- AgMg2GaS4 (silver magnesium gallium sulfide) (I-42m): LDA ΔHf -1.05 eV atom⁻¹
- BaZnOSe (P3m1): LDA calculated minimum vertical band gap 1.897 eV
- CdAg6Al (P4/mmm): PET-MAD-S 1.6 (machine-learned potential) V/N 17.4 Å³ per atom
- PbZnTe2 (lead zinc telluride) (P-4m2), at the lattice parameters of HgZnTe2: MACE-MPA-0 (machine-learned potential) lowest ω_opt(Γ) (< 0 if imaginary) -37.43 1/cm
- AlInWO6 (aluminum indium tungsten oxide) (P312): GGA-PBEsol (remark: without LO-TO splitting) maximum zone-center phonon frequency (no LO-TO splitting) 831 1/cm
- BiGaS3 (bismuth gallium sulfide) (P21/m): HSE06 calculated E_gap 2.15 eV
- gadolinium vanadate (P4/nbm): r²SCAN lowest ω_opt(Γ) (< 0 if imaginary) 104.1 1/cm
- AlRhPdZn (F-43m): SCAN+rVV10 ΔHf -0.86 eV atom⁻¹
- famatinite-type Cu3AsSe4: PET-OMAD-S (machine-learned potential) V/N 20.9 Å³ per atom
- Sr2Sb2O2S3 (C2/m): MACE-MPA-0 (machine-learned potential) (remark: without LO-TO splitting) maximum zone-center phonon frequency (no LO-TO splitting) 612 1/cm
- BaZnO2 (P3121): PET-MAD-S 1.6 (machine-learned potential) V/N 16.8 Å³ per atom; vs experiment: volume = 17.00 Å³/atom (diffraction)
- LaBiAl2O6 (lanthanum bismuth aluminum oxide) (R3): GGA-PBEsol calculated E_gap 3.16 eV
- WMoN (tungsten molybdenum nitride) (Imma): HSEsol DOS within ~0.2 eV of EF 0.384 states/eV per atom
- intermetallic Ca2AuAg (P4/mmm): OFR2 V/N 23.4 Å³ per atom
- PbCd2STe2 (P3m1): GGA-PBEsol ΔHf -0.35 eV atom⁻¹
- Al4GeO8 (C2/m), ε_[100] = +1%, uniaxial: r²SCAN V/N 9.9 Å³ per atom